DFT results

Crystal & Space group & Case & Method & Remark & Result & measured \\
\hline
wurtzite-stannite Li$_{2}$CdGeS$_{4}$ & - & - & r²SCAN & - & atomic volume 21.3 Å³ per atom & volume 21.10 Å³/atom (296 K, diffraction) \\
1T-TiSe$_{2}$ & - & - & OFR2 & without LO-TO splitting & top zone-centre optical mode 302 cm-1 & - \\
alpha-Li$_{2}$IrO$_{3}$ & - & - & PBE0 & - & atomic volume 9.1 Å³ per atom & - \\
NbPt$_{3}$ & No. 11 & - & PET-OMat (a learned potential that was trained on PBE), at its own relaxed structure and not DFT's & - & formation enthalpy -0.66 eV atom⁻¹ & - \\
enargite-type Cu$_{3}$PS$_{4}$ & - & - & rev-vdW-DF2 & - & formation enthalpy -0.32 eV atom⁻¹ & - \\
alpha-Mg$_{2}$SiO$_{4}$ & - & - & HSE06+D3 & - & computed energy gap 6.91 eV & band gap 8.8 eV (forsterite, olivine, approximate) \\
CaMg2 & P63/mmc & - & optB86b-vdW & - & formation enthalpy -0.14 eV atom⁻¹ & formation enthalpy -40.2 kJ/mol (Laves phase, 298 K, Sn solution calorimetry) \\
ThOS & No. 129 & - & r²SCAN & - & atomic volume 17.9 Å³ per atom & volume 17.62 Å³/atom (100 K, diffraction) \\
Na$_{2}$SrGeS$_{4}$ & No. 161 & - & HSE & - & atomic volume 23.7 Å³ per atom & volume 23.15 Å³/atom (296 K, diffraction) \\
alpha-KHF2 & I4/mcm & - & HSE & - & computed smallest valence-to-conduction band separation at the same k-point 9.19 eV & - \\
Be & P63/mmc & - & r²SCAN-L & the same as without the splitting, since it has no polar mode & maximum phonon frequency at Γ with the non-analytical term correction 709 cm-1 & - \\
beta-Ga$_{2}$O$_{3}$ & No. 12 & - & PBE0 & - & incompressibility 183 GPa & bulk modulus 185 GPa (β, single crystal) \\
ErAu$_{2}$ & No. 139 & - & OFR2 & - & lattice constant a 3.658 Å; lattice constant c 8.872 Å & a = 3.665, c = 8.932 Å (CaC2 type) \\
bixbyite Lu$_{2}$O$_{3}$ & - & - & HSE06+D3 & - & C$_{33}$ 252 GPa; C$_{44}$ 85.2 GPa; C$_{66}$ 85.2 GPa & - \\
SiI$_{4}$ & No. 205 & - & revPBE+D3 & - & atomic volume 39.6 Å³ per atom & volume 42.98 Å³/atom (diffraction) \\
CsInTe$_{2}$ & No. 15 & lattice parameters and atomic positions from r2SCAN+rVV10 & G0W0@r²SCAN, plus r²SCAN's shift by spin-orbit coupling & - & computed energy gap 2.62 eV & CsInTe2 (I4/mcm): band gap 2.16 eV \\